| Compound | Symmetry | Method | V/N [Å³/atom] | experiment |
|---|---|---|---|---|
| tetragonal hafnium dioxide | - | SevenNet-0 (machine-learned potential) | 11.3 | HfO2 (P21/c): volume 11.53 Å³/atom (diffraction) |
| rhombohedral PtPd₃Sr₂ | R3̄m | r²SCAN | 20.2 | - |
| Ta2W2CN3 | Fmm2 | GGA-PBE | 10.7 | - |
| rhombohedral Sn₂K₂O₃ | - | DFT-LDA | 19.8 | volume 21.28 Å³/atom (diffraction) |